Computed values

Q: What does rigid-ion Morse (force field) give for tetragonal ordered MgZr$_{0.5}$Ti$_{0.5}$O$_3$ (space group P4/mmm, no. 123)?
A: The Voigt–Reuss–Hill shear modulus is 93.12 GPa, the Young's modulus E in the Hill approximation is 237.5 GPa, the stiffness matrix element C11 is 299.7 GPa, the stiffness matrix element C12 is 147.7 GPa, the stiffness matrix element C13 is 79.79 GPa and the stiffness matrix element C33 is 372.6 GPa.

Q: What does r²SCAN give for SiSn (space group Pm-3m) (at 2 GPa)?
A: The atomic volume is 20.4 A^3/atom.

Task: estimate the GGA-PBE result for Mg8S7Se (space group P3m1) (+0.5% uniaxial strain along [0001]).
Answer: directionally averaged hole effective mass (harmonic mean) 0.677 m0

Task: estimate the GGA-PBEsol result for orthorhombic SnAg$_2$BaSe$_4$ (space group I222, no. 23) (uniaxial [001] strain of -1.5%).
Answer: atomic volume 27.0 A^3/atom
As measured, unstrained SnAg2BaSe4 (I222) has a volume of 27.81 Å³/atom (298 K, diffraction).

Task: estimate the GGA-PBEsol result for rhombohedral TaCrN$_2$ (space group R$\bar{3}$m, no. 166) (lattice parameters set to CrMoN$_2$ values).
Answer: magnetic moment 0.53 μ_B/atom

Q: What does CHGNet 0.3.0 (machine-learned potential) give for rhombohedral MoIn$_6$O$_{12}$ (space group R$\bar{3}$, no. 148)?
A: The Voigt–Reuss–Hill shear modulus is 38.45 GPa, the Young's modulus E in the Hill approximation is 105.2 GPa, the stiffness matrix element C11 is 185.9 GPa, the stiffness matrix element C12 is 115.6 GPa, the stiffness matrix element C13 is 102.0 GPa and the stiffness matrix element C33 is 190.5 GPa.

Task: estimate the DFT-LDA result for trigonal Zn$_2$HgS$_3$ (space group P3m1, no. 156) (+1% biaxial strain in (0001), no Poisson relaxation).
Answer: electron effective mass 0.09 m0

Q: What does GGA-PBE give for rhombohedral FeLaS$_3$ (space group R3m, no. 160)?
A: The electronic DOS in a window of about ±0.4 eV centered on the Fermi energy is 0.582 states/eV per atom and the largest local magnetic moment (spin contribution) is 2.770 Bohr magnetons.